GaAl4P4As [R3m] was studied in WC, where its formation energy equals -0.53 eV per atom.

Co<sub>3</sub>NiCu<sub>3</sub>In [P-6m2, hexagonal] was studied in LAK (remark: doubtful: it includes the strain energy of another functional's geometry), where its formation energy equals 0.24 eV per atom.

Zr2Br5Cl3 [P1] (+2.4% biaxial strain in the (010) plane) was studied in PET-OMat-S+D3(BJ) (machine-learned potential), where its energy relative to the unstrained cell equals 3.160 meV/atom and its mean in-plane stress, positive in tension equals 0.625 GPa.

NaYIr5Ag5 [Cmm2] (at 3 GPa) was studied in DFT (PBE), where its density of states within about 0.4 eV of the Fermi level equals 0.625 states/eV per atom.

AgCu4As3S4 [Pm] (at 8 GPa) was studied in DFT (PBE), where its volume equals 17.5 Å³ per atom.

Mn2PtPd [Pmmm] (+2.4% uniaxial strain along [100]) was studied in DFT (PBE), where its largest spin moment on one atom equals 3.806 μB. In the lab, unstrained Mn2PtPd (alloy, P4/mmm) shows an ordered moment of 4.09 μB (for Mn, 296 K, neutron powder diffraction).

A sheet of MoSSe (+0.5% biaxial strain in its plane) was studied in DFT (PBE), where its calculated smallest direct gap equals 1.504 eV.

LiInBr<sub>2</sub>I<sub>2</sub> [P2/m, monoclinic] was studied in MACE-MPA-0+D3(BJ) (machine-learned potential), where its formation energy equals -1.22 eV per atom.

Li<sub>5</sub>Co<sub>2</sub>Fe<sub>5</sub>O<sub>12</sub> [C2, monoclinic] was studied in PBE+U, where its largest spin moment on one atom equals 4.300 μB.

hcp Co [P63/mmc] (+0.8% biaxial strain in the (0001) plane) was studied in MEAM (force field) (remark: without LO-TO splitting), where its highest zone-center phonon frequency equals 269 cm⁻¹.

Within DFT-LDA, Cs<sub>2</sub>AgAlF<sub>6</sub> [Fm-3m, cubic] (remark: doubtful) is found to have a hole mass (harmonic mean over directions) of 5.895 m_e.

Lu2AsPO8 [I-4m2] (+1.6% biaxial strain in the (100) plane, other dimensions held) was studied in SevenNet-0+D3(BJ) (machine-learned potential), where its energy relative to the unstrained cell equals 7.403 meV/atom and its mean in-plane stress, positive in tension equals 5.909 GPa.

Within revPBE+D3, ordered Mg<sub>0.5</sub>Zn<sub>0.5</sub>O [Pmn2<sub>1</sub>, orthorhombic] (-3% uniaxial strain along [010], other dimensions held) is found to have a lowest optical phonon at the zone centre (negative if imaginary) of 91.58 cm⁻¹.

ordered Sn<sub>0.5</sub>Ge<sub>0.5</sub>Se<sub>2</sub> [P-3m1, trigonal] was studied in rev-vdW-DF2, where its formation energy equals -0.21 eV per atom.

Within PET-MAD-S 1.6 (machine-learned potential), NbSiC<sub>2</sub> [R3m, rhombohedral] is found to have a lowest optical phonon at the zone centre (negative if imaginary) of 175.9 cm⁻¹.

In3PAs2 [I-4m2] was studied in GFN1-xTB (tight binding), where its elastic constant C44 equals 20.66 GPa, its Poisson's ratio (Hill average) equals 0.371, its Vickers hardness (empirical estimate) equals 2.447 GPa, its longitudinal speed of sound in a polycrystal equals 3.865 km/s, its transverse speed of sound in a polycrystal equals 1.752 km/s and its elastic Debye temperature equals 194.8 K.

Cd<sub>2</sub>HgF<sub>6</sub> [P-3m1, trigonal] (-1.5% biaxial strain in the (0001) plane) was studied in AM05, where its calculated smallest direct gap equals 1.853 eV.

KLaHf<sub>2</sub>Se<sub>6</sub> [P4/mmm, tetragonal] was studied in revPBE, where its calculated band gap equals 0.28 eV.

ordered Hf<sub>0.5</sub>Zr<sub>0.5</sub>Mo<sub>2</sub> [F-43m, cubic] was studied in DFT (PBEsol), where its formation energy equals -0.15 eV per atom.

Within DFT (PBE), TaNb<sub>2</sub>W<sub>4</sub>Al [P4/mmm, tetragonal] (remark: without LO-TO splitting) is found to have a highest zone-center phonon frequency of 283 cm⁻¹.

Within PET-OMat-S (machine-learned potential), YNbC<sub>2</sub> [R-3m, rhombohedral] is found to have a lowest optical phonon at the zone centre (negative if imaginary) of 134.9 cm⁻¹.

Within DFT-LDA, TiW<sub>2</sub>NbCo<sub>8</sub> [R3m, rhombohedral] is found to have a density of states within about 0.4 eV of the Fermi level of 1.523 states/eV per atom, a spin polarisation near the Fermi level of -0.62 % and a largest spin moment on one atom of 0.024 μB.

Within DFT (PBEsol), In<sub>2</sub>GaSb<sub>3</sub> [P-3m1, trigonal] is found to have a volume of 26.0 Å³ per atom.

tetragonal SrHfO3 [I4/mcm] was studied in r2SCAN meta-GGA, where its formation energy equals -3.65 eV per atom. In the lab, SrHfO3 (Pnma) shows a formation enthalpy of -1784 kJ/mol (298 K, Kubaschewski's thermochemical tables).